First-principles data

With DFT-PBEsol, we obtain for Ni3IrTi4 in R-3m, #166 ((0001)-plane biaxial strain: +1.6%) an average volume per atom of 13.7 Å3/atom.
With DFT-PBEsol, we obtain for Sr2HfNiO6 in P4/mmm (P4/mmm order with 33% unlike pairs) (remark: doubtful) an average volume per atom of 12.4 Å3/atom.
With DFT-r2SCAN, we obtain for BiAu3 in I4/mmm, #139 a D(E) averaged from about 0.2 eV below to about 0.2 eV above E_F of 0.383 states/eV per atom and a Fermi velocity averaged over the Fermi surface of 7.681 10⁵ m/s.
Calculations on ZnPd2NiSc4 in R-3m, #166 with DFT-PBEsol yield a formation energy per atom of -0.66 eV/atom.
With r²SCAN+rVV10, we obtain for Mo3ReSe4Te4 in Pm (-0.5% uniaxial strain along [010]) an average volume per atom of 23.0 Å3/atom.
With rMGGAC, we obtain for Al3NiPt2 in R3m, #160 a D(E) averaged from about 0.2 eV below to about 0.2 eV above E_F of 0.492 states/eV per atom.
With rev-vdW-DF2, we obtain for magnesium metagermanate in P2_1/m, #11 (under 1 GPa pressure) a hole effective mass (harmonic mean over directions) of 3.932 mₑ.
Calculations on In6IrTeSe in P-62c with DFT-PBEsol yield a D(E) averaged from about 0.4 eV below to about 0.4 eV above E_F of 0.394 states/eV per atom.
Calculations on ordered Mg0.2Cd0.4Zn0.4O in P1, #1 (chemically ordered, Cm) with DFT-PBEsol yield an average volume per atom of 13.4 Å3/atom.
Measurements on NiLaO3 (R-3c) find a band gap of 0 eV (a metal, no gap). With AM05+U, we obtain for cubic NiLaO3 a calculated energy gap of 0.00 eV.
With DFT-r2SCAN, we obtain for CrCo7 in P4/mmm (-1.5% biaxial strain in the (001) plane) a total magnetic moment per atom of 1.85 μB/atom.
With SCAN+rVV10, we obtain for MnCo4AgSe8 in F-43m, #216 (remark: doubtful: it includes the strain energy of another functional's geometry) a formation energy per atom of -0.42 eV/atom.
Calculations on Zn3Np in Pm-3m, #221 with SevenNet-l3i5 (machine-learned potential) (remark: not the ground state) yield a formation energy per atom of 0.28 eV/atom.
With DFT-HSE06, we obtain for C10HgMn2O10 in P-1, #2 ((010)-plane biaxial strain: +3%) a calculated direct band gap of 3.711 eV.
Calculations on ordered Cs2Rb0.5K0.5Bi in P-62m, #189 with N12 yield a D(E) averaged from about 0.4 eV below to about 0.4 eV above E_F of 0.881 states/eV per atom.
With DFT-PBEsol, we obtain for VNb3O6 in P6_322, #182 (remark: doubtful: the average over energy may be far from the value at the Fermi level itself, and can even change the other way) a D(E) averaged from about 0.4 eV below to about 0.4 eV above E_F of 0.230 states/eV per atom.
With DFT-HSE06, we obtain for Pb4MgSe5 in R-3m, #166 an average volume per atom of 27.5 Å3/atom.
Calculations on Fe5Ge in P4/mmm, #123 with DFT-PBEsol (remark: doubtful: it relaxed to a cell whose proportions differ from the given one's by over 8%) yield a total magnetic moment per atom of 1.59 μB/atom.
With HSE06+D3, we obtain for C2H6Hg in P2_1/c, #14 (under 2 GPa pressure) an average volume per atom of 9.5 Å3/atom.
Calculations on Bi3SnGaZn in Imm2, #44 with DFT (LDA) yield a formation energy per atom of 0.17 eV/atom.
Calculations on MoPtO4 in P2_12_12, #18 with DFT-r2SCAN yield a D(E) averaged from about 0.4 eV below to about 0.4 eV above E_F of 0.532 states/eV per atom and an energy per atom referenced to the P2/c atomic arrangement of 55.34 meV atom⁻¹.
With PET-MAD-S 1.6 (machine-learned potential), we obtain for V2Ti2C3 in C2/m, #12 (remark: without LO-TO splitting) an ω_max(Γ) of 686 cm-1.
Experimentally, Bi2GeO5 (orthorhombic, Cmc21) has an optical gap of 3.35 eV (powder, nanostructure, from absorption edge near 370 nm, nanosheet microflowers, UV-vis diffuse reflectance). Calculations on Bi2GeO5 in Cmc2_1, #36 ((100)-plane biaxial strain: -2%) with r²SCAN+D3(BJ) yield a calculated energy gap of 3.13 eV.
In experiments on ZnMoO4 (P-1), the formation enthalpy is -1139.7 kJ/mol. Calculations on zinc molybdate in C2/c, #15 with rVV10 yield a formation energy per atom of -1.94 eV/atom.